KAg(CN)2 (P-31c): calculated and measured properties

Highest zone-center phonon (calculated without LO-TO splitting). Calculations give 2249 cm⁻¹ with HSE06. Experiment gives 2159 cm⁻¹ (single crystal, 295 K, Raman).

Density. Calculations give 2.27 g/cm³ with HSE06 and 2.42 g/cm³ with r²SCAN. Experiment gives 2.36 g/cm³ and 2.364 g/cm³ (trigonal (F5_10)).

Formation energy. Calculations give -0.05 eV/atom with r²SCAN and -0.011 eV/atom with HSE06. Experiment gives -16.3 kJ/mol, or -0.0282 eV/atom (formation enthalpy, 298.15 K) and -16 kJ/mol, or -0.0276 eV/atom (formation enthalpy).

Volume. Calculations give 24.25 Å³/atom with HSE06 and 22.72 Å³/atom with r²SCAN. Experiment gives 23.02 Å³/atom (diffraction).